With GGA-PBEsol, we obtain for Pd3Cu in P63/mmc an atomic volume of 13.8 Å³/atom.
Calculations on Ga6SbAs5 in P31m with r²SCAN yield an atomic volume of 23.7 Å³/atom.
With HSE, we obtain for Hf2Zr4FeSn2 in Amm2 an atomic volume of 21.1 Å³/atom.
With r2SCAN+SOC, we obtain for MgY2Cu2 in P4/mbm an atomic volume of 21.5 Å³/atom. In the lab, it shows a volume of 21.76 Å³/atom (diffraction).
With r²SCAN, we obtain for In2AsSb in Pmc21 an atomic volume of 31.8 Å³/atom.
Calculations on InAlAsSb in P3m1 with r²SCAN yield an atomic volume of 28.8 Å³/atom.
Calculations on Ba2Mg6Ge3 in P-62m with GGA-PBEsol yield an atomic volume of 25.6 Å³/atom.
With r2SCAN+D3(BJ), we obtain for Zr5In in Cmmm an atomic volume of 22.4 Å³/atom.
With MACE-MPA-0 (machine-learned potential), we obtain for Bi2SnO5 in Cmc21 an atomic volume of 16.6 Å³/atom.
With Stillinger-Weber (force field), we obtain for CdZn2Se2Te in P3m1 an atomic volume of 26.2 Å³/atom.
With r²SCAN, we obtain for Cu6BiAsTe8 in Amm2 an atomic volume of 27.6 Å³/atom.
With PET-OMat-S (machine-learned potential), we obtain for LiZn3Sc8Ni4 in I4/mmm an atomic volume of 17.4 Å³/atom.